{"compound": "manganese mononitride (MnN)", "space_group": "Fm-3m, no. 225", "experiment": "MnN (theta-MnN, tetragonally distorted NaCl type, I4/mmm): ordered moment 3.3 μB (for Mn, 300 K, neutron powder diffraction)", "method": "PBEsol", "mean density of states in a window of roughly ±0.2 eV centred on EF [states/eV per atom]": 0.608, "mean carrier speed at the Fermi energy [10⁵ m/s]": 5.205, "largest atomic spin magnetic moment [μB]": 2.583}
{"compound": "Zr4CdAlC2", "space_group": "P-6m2", "system": "-1.5% biaxial strain in the (0001) plane", "method": "PBEsol", "mean density of states in a window of roughly ±0.2 eV centred on EF [states/eV per atom]": 0.592}
{"compound": "Sr2TiNbO6", "space_group": "P4/mmm, no. 123", "system": "strained +0.75% in shear between [110] and [001]", "method": "AM05", "mean density of states in a window of roughly ±0.2 eV centred on EF [states/eV per atom]": 0.207, "energy relative to the unstrained structure [meV atom⁻¹]": 0.198, "τ_shear [GPa]": 0.678}
{"compound": "Hg2AsBr", "space_group": "R-3m, no. 166", "method": "PBE", "mean density of states in a window of roughly ±0.2 eV centred on EF [states/eV per atom]": 0.356, "mean carrier speed at the Fermi energy [10⁵ m/s]": 6.124}
{"compound": "Co2PtSi6", "space_group": "P-3m1, no. 164", "method": "LDA (VWN)", "mean density of states in a window of roughly ±0.2 eV centred on EF [states/eV per atom]": 0.255}
{"compound": "TiNbSi2", "space_group": "Pmmm, no. 47", "system": "+3% axial strain in the [010] direction", "method": "r²SCAN", "mean density of states in a window of roughly ±0.2 eV centred on EF [states/eV per atom]": 0.558, "mean carrier speed at the Fermi energy [10⁵ m/s]": 4.876, "energy relative to the unstrained structure [meV atom⁻¹]": 6.124, "tension-positive uniaxial stress [GPa]": 4.277}
{"compound": "LiCaCu4", "space_group": "Cmmm, no. 65", "system": "biaxial ε∥ = +0.5%, (100) plane", "method": "PBE", "mean density of states in a window of roughly ±0.2 eV centred on EF [states/eV per atom]": 0.395, "energy relative to the unstrained structure [meV atom⁻¹]": 0.189, "mean in-plane stress σ∥ (positive = tensile) [GPa]": 0.410}
{"compound": "Sc2Hf3C4O", "space_group": "R3m, no. 160", "method": "PBEsol", "mean density of states in a window of roughly ±0.2 eV centred on EF [states/eV per atom]": 0.184}
{"compound": "titanium(III) nitride (TiN)", "space_group": "Fm-3m, no. 225", "system": "keeping the ZrN lattice", "experiment": "unstrained TiN (cubic, Fm-3m): shear modulus 192 GPa, Young's modulus 370 GPa", "method": "PBE", "mean density of states in a window of roughly ±0.2 eV centred on EF [states/eV per atom]": 0.612, "mean carrier speed at the Fermi energy [10⁵ m/s]": 5.279, "polycrystalline shear modulus in the Voigt-Reuss-Hill approximation [GPa]": 75.24, "modulus of elasticity (Hill average) [GPa]": 171.9, "single-crystal elastic constant C11 [GPa]": 128.4, "single-crystal elastic constant C12 [GPa]": 55.82}
{"compound": "Cu2PtNi", "space_group": "Cmmm, no. 65", "method": "r²SCAN", "remark": "doubtful", "mean density of states in a window of roughly ±0.2 eV centred on EF [states/eV per atom]": 0.724, "spin polarization near the Fermi level [%]": -52.00}
{"compound": "TaCrN2", "space_group": "P3m1", "method": "PBEsol", "mean density of states in a window of roughly ±0.2 eV centred on EF [states/eV per atom]": 0.471, "mean carrier speed at the Fermi energy [10⁵ m/s]": 3.701, "spin polarization near the Fermi level [%]": -7.26, "largest atomic spin magnetic moment [μB]": 1.460}
{"compound": "CoNi2Si6", "space_group": "P-3m1, no. 164", "system": "+1.5% equibiaxial strain in (0001), other strain components zero", "method": "LDA", "mean density of states in a window of roughly ±0.2 eV centred on EF [states/eV per atom]": 0.214}